Computed values

formula & symmetry & theory & volume [Å³ per atom] & measured \\
\hline
AlCuW & P3$_1$12 & DFT (r2SCAN) & 14.2 & - \\
Br$_6$CsMnY & P312 & DFT (PBEsol) & 38.2 & - \\
Cs2CaZn2S4 & C2/m & DFT (r2SCAN) & 26.7 & - \\
Ba$_6$BiK$_3$O$_3$Sb$_2$ & C2/m & SevenNet-l3i5 (machine-learned potential) & 31.9 & - \\
Ge$_3$PdPtSiV$_6$ & Pm & DFT (PBEsol) & 13.6 & - \\
W2SnS4Se2 & Cm & rev-vdW-DF2 & 20.6 & - \\
ilmenite NiO$_3$Ti & - & SevenNet-l3i5 (machine-learned potential) & 10.4 & volume 10.11 Å³/atom (diffraction) \\
Ta$_5$W$_4$ & I4/mmm & PET-OMAD-S (machine-learned potential) & 16.7 & - \\